1. orthorhombic YF3 (Pnma): rVV10 volume 12.2 A^3/atom [observed: volume = 11.96 Å³/atom (diffraction)]
2. beta-sulfate of potash: r²SCAN volume 15.3 A^3/atom [observed: volume = 15.17 Å³/atom (50 K, diffraction)]
3. Co2Al5 (No. 194): HSEsol volume 13.1 A^3/atom [observed: volume = 13.67 Å³/atom (diffraction)]
4. perovskite potassium cobalt trifluoride: vdW-DF-cx volume 13.3 A^3/atom [observed: volume = 13.49 Å³/atom (diffraction)]
5. KIn(TeO3)2 (No. 62): r²SCAN volume 16.3 A^3/atom [observed: volume = 16.01 Å³/atom (298 K, diffraction)]
6. MnP-type iridium monosilicide: r²SCAN volume 14.1 A^3/atom [observed: volume = 13.99 Å³/atom (diffraction)]
7. α-arsenic: HSEsol (remark: it relaxed far from the starting structure) volume 27.1 A^3/atom [observed: volume = 21.33 Å³/atom (78 K, diffraction)]
8. CePt2 (Fd-3m): r2SCAN0 volume 19.4 A^3/atom
9. MoPt2-type VPt2: HSEsol volume 14.2 A^3/atom [observed: volume = 14.39 Å³/atom (diffraction)]
10. Nb4AlC3 MAX phase: r²SCAN volume 13.0 A^3/atom
11. orthorhombic lanthanum scandium oxide (No. 62): r2SCAN+D3 volume 13.2 A^3/atom [observed: volume = 13.31 Å³/atom (diffraction)]
12. Na2In2GeS6 (Cc): r²SCAN volume 25.8 A^3/atom [observed: volume = 25.07 Å³/atom (293 K, diffraction)]